| Crystal | Space group | System | Functional | Remark | Volume [Å³/atom] | experiment |
|---|---|---|---|---|---|---|
| Ni2BC | P-1 | - | PET-OMat-S (machine-learned potential) | - | 8.6 | - |
| HfNi6Ge6 | P6/mmm | -0.75% equibiaxial strain in (0001) | HSE06 | - | 13.0 | - |
| GaAl5P4As2 | Cm | -1% equibiaxial strain in (001) | r²SCAN | - | 21.0 | - |
| TaNbCN | C2/m | - | MACE-MPA-0 (machine-learned potential) | - | 11.2 | - |
| Ca3LaRh4Sn8 | Cm | at p = 3 GPa | PBEsol | - | 21.3 | - |
| InGa7Se5S3 | P3m1 | - | HSE06+D3 | - | 24.5 | - |
| Nb6Cr | C2/m | +3% equibiaxial strain in (010) | r²SCAN | - | 17.5 | - |
| Ta2TiSiC4 | P3m1 | -2% biaxial strain in the (10-10) plane | N12 | - | 12.2 | - |
| vacancy-ordered double perovskite cesium hexachlorostannate | Fm-3m | - | PBEsol | - | 30.6 | volume = 30.77 Å³/atom (diffraction) |
| AuCu | Pm-3m | +2.4% biaxial strain in the (001) plane | r²SCAN | - | 14.6 | unstrained AuCu (P4/mmm): volume = 14.39 Å³/atom (diffraction) |
| TiAu2 | P6/mmm | - | optB86b-vdW | - | 16.9 | TiAu2 (I4/mmm): volume = 16.74 Å³/atom (diffraction) |
| bismuth selenide | R-3m | at p = 2 GPa | LDA | - | 25.9 | Bi2Se3 (R-3m) at ambient pressure: volume = 28.38 Å³/atom (diffraction) |
| GaAl5P6 | P31m | - | PBEsol | - | 20.4 | - |
| V2Co3Pt | C2 | - | PBEsol | - | 11.8 | - |
| Pt3Sn | Fm-3m | - | LDA | - | 15.9 | Pt3Sn (Pm-3m): volume = 16.00 Å³/atom (diffraction) |
| Ti3Pd2PtIn3 | P-62m | - | HISS | doubtful | 17.8 | - |
| Mn4NiIr3 | I4/mmm | - | LDA | - | 12.6 | - |
| HfNbCGe | P-3m1 | +1.2% equibiaxial strain in (11-20) | r²SCAN | - | 15.3 | - |
| ScMnFe2C | P4/mmm | - | PBEsol | - | 11.2 | - |
| L10 titanium aluminide | - | +2.25% axial strain in the [110] direction | r²SCAN | - | 16.2 | - |
| Pd6NiSn | P4/mmm | - | r²SCAN | - | 15.0 | - |
| Au5In | P-62m | - | PBEsol | - | 17.7 | - |
| Mn2Ga5 | P4/mbm | -4.5% equibiaxial strain in (001) | PET-OMat-S (machine-learned potential) | - | 13.7 | unstrained Mn2Ga5 (P4/mbm): volume = 15.19 Å³/atom (293 K, diffraction) |
| Cd3Mg3S2Te4 | P3m1 | - | PBEsol | - | 30.2 | - |